Computed values

Formula	Space group	Case	Functional	Remark	Result	lab value
WMoTe4	P-6m2	-2.25% biaxial strain in the (0001) plane, other dimensions held	DFT (LDA)	-	directionally averaged hole effective mass (harmonic mean) 0.552 m0	-
FeCo<sub>2</sub>CSn	P4/mmm	+0.75% biaxial strain in the (001) plane	DFT-PBE	-	strain perpendicular to the (001) plane -0.543 %	-
CuAu-ordered GaInP<sub>2</sub>	-	-	PET-OMAD-S (machine-learned potential)	without LO-TO splitting	highest Γ-point phonon frequency 330 cm-1	GaInP2 (alloy, F-43m): highest zone-centre phonon = 372 cm⁻¹ (infrared transmission)
BN (boron nitride)	P-6m2	+2.25% shear strain between [1-100] and [0001]	GW (G0W0 from PBEsol)	-	calculated electronic band gap 5.92 eV	unstrained BN (P-6m2): optical gap = 6.04 eV (deep-UV cryogenic micro-photoluminescence of the exciton)
ZrSSe	P3m1	-	PBE+D3(BJ)	-	calculated minimum direct band gap 1.208 eV	-
CaBi2O4	Imma	-	DFT-PBE	-	lowest Γ-point phonon frequency excluding acoustic modes (imaginary reported as negative) -110.6 cm-1; average high-frequency dielectric constant 6.089; n<sub>avg</sub> (long-wavelength limit, mean over directions) 2.467	-
InGa4Al3Sb8	R3m	-	PET-MAD-S 1.6 (machine-learned potential)	-	average volume per atom 29.9 A^3/atom	-
Co<sub>2</sub>Pd	P-3m1	-	DFT-PBE	-	formation energy per atom 0.08 eV per atom	-
Ge<sub>3</sub>Si<sub>3</sub>N<sub>8</sub>	C2	-	DFT-PBE	doubtful	formation energy per atom -0.42 eV per atom	-
Ge<sub>2</sub>WO<sub>5</sub>	C2/m	-	DFT-PBEsol	-	mean first-shell distance at the Ge site 2.178 angstrom	-
Mo2P4TaW	Pmm2	+1.6% biaxial strain in the (001) plane, other dimensions held	DFT (r2SCAN)	-	average distance from each atom to its closest neighbor 2.494 angstrom; shortest bond length from Mo to its first coordination sphere 2.484 angstrom; distance from Mo to its farthest first-shell neighbor 2.509 angstrom	-
CdZnTe<sub>2</sub>	P-4m2	+1.2% biaxial strain in the (001) plane	PBE0	-	calculated electronic band gap 2.61 eV	-